Simulation summary

| Compound | Space group | Case | Theory | Remark | Result | experiment |
|---|---|---|---|---|---|---|
| LaMn2Co3 | P6/mmm | - | MACE-MPA-0 (machine-learned potential) | - | lowest optical phonon at the zone centre (negative if imaginary) 61.09 cm⁻¹ | - |
| Si₆Ge₅C | Cm | under +5.4% shear between [001] and [010] | GFN1-xTB (tight binding) | - | energy relative to the unstrained cell 9.300 meV/atom; shear stress 2.680 GPa | - |
| MgGeO₃ | Cm | +0.5% strain applied along the [100] axis | DFT-PBEsol | doubtful: the gap is so narrow that the bands may be inverted | hole mass (harmonic mean over directions) 3.827 m_e | - |
| alpha-Sn | Fd3̄m | - | DFT (r2SCAN) | - | volume 35.4 Å³/atom | volume 34.19 Å³/atom (diffraction) |
| Al₄S₃Se₃ | P2/m | - | PBEsol+D3(BJ) | - | calculated smallest direct gap 0.601 eV | - |
| CuAu-ordered Ga₂PAs | P4̄m2 | (001) in-plane biaxial strain of -2% | DFT-PBEsol | - | lattice constant a 3.844 Å; lattice constant c 5.643 Å; density 4.885 g/cm³; mean distance to the nearest neighbour 2.369 Å; shortest distance from As to its first shell of neighbours 2.415 Å; longest distance from As to its first shell of neighbours 2.415 Å | - |
| Heusler LiAg2Sn | Fm-3m | - | DFT-PBE | - | volume 18.7 Å³/atom | volume 17.90 Å³/atom (293 K, diffraction) |
| L12 PtNi3 | Pm-3m | at 6 GPa | MEAM (force field) | - | lowest optical phonon at the zone centre (negative if imaginary) 168.6 cm⁻¹ | - |
| CaCl₂ | Fm3̄m | under +2.25% shear between [110] and [001] | SCAN | - | energy relative to the unstrained cell -0.329 meV/atom; shear stress 0.137 GPa | - |
| w-BN | P63mc | - | PET-OMat-S+D3(BJ) (machine-learned potential) | without LO-TO splitting | highest zone-center phonon 1128 cm-1 | BN (hexagonal, AA' stacking, P63/mmc): highest zone-centre phonon 1367 cm⁻¹ (infrared spectroscopy) |
| Zr₂GeSiO₈ | I4̄ | - | DFT-PBE | - | calculated band gap 4.27 eV | - |
| hcp Co | - | - | SevenNet-0 (machine-learned potential) | - | volume 10.8 Å³/atom | volume 11.07 Å³/atom (diffraction) |
| ScAl₃N₄ | Cm | (100) in-plane biaxial strain of +1% | DFT (r2SCAN) | - | longest distance from N to its first shell of neighbours 2.138 Å; strain normal to the (100) plane -1.008 % | - |
| Ge₄SSeTe₂ | - | 2D form | hybrid DFT (HSE06) | - | calculated smallest direct gap 1.124 eV | - |
| IrRhCu₆ | P6̄m2 | at p = 4 GPa | DFT (r2SCAN) | - | density of states within about 0.2 eV of the Fermi level 0.809 states/eV per atom | - |
| Al2PAs | P3m1 | - | DFT-PBEsol | - | lattice constant a 3.934 Å; lattice constant c 6.462 Å; density 3.065 g/cm³; mean distance to the nearest neighbour 2.395 Å; shortest distance from As to its first shell of neighbours 2.432 Å; longest distance from As to its first shell of neighbours 2.463 Å | - |
| Ni | Im-3m | - | DFT-PBEsol | - | density of states within about 0.2 eV of the Fermi level 1.707 states/eV per atom; mean Fermi velocity 2.582 10⁵ m/s; spin polarisation near the Fermi level -66.39 %; largest spin moment on one atom 0.576 μB; energy relative to the fcc structure 107.8 meV/atom | Ni (fcc, Fm-3m): ordered moment 0.6 μB (for Ni, 0 K, neutron diffraction) |
| BaPbZr2O6 | Fm-3m | - | PBE0@PBE | - | calculated band gap 5.18 eV | - |
| CsNaMgSe₂ | P4̄m2 | - | DFT-PBEsol | - | electron effective mass 0.23 m_e | - |
| low quartz (SiO₂) | - | - | PBE0@PBE | - | calculated band gap 8.44 eV | band gap 9.0 eV (quartz, approximate) |
| SnSi2 | P6/mmm | - | PET-OMAD-S (machine-learned potential) | doubtful: it relaxed to a cell whose proportions differ from the given one's by over 8% | volume 19.5 Å³/atom | - |
| CaPdCl₆ | R3̄ | - | GLLB-SC | - | calculated band gap 2.31 eV | - |
| Cs2GeCl3I3 | R3m | - | rSCAN | - | calculated band gap 0.52 eV | - |
| VNiSi | F-43m | - | SevenNet-l3i5 (machine-learned potential) | - | shear modulus (Hill average) 50.52 GPa; Young's modulus (Hill average) 142.5 GPa; elastic constant C11 318.3 GPa; elastic constant C12 239.0 GPa; elastic constant C44 59.43 GPa; Poisson's ratio (Hill average) 0.410 | - |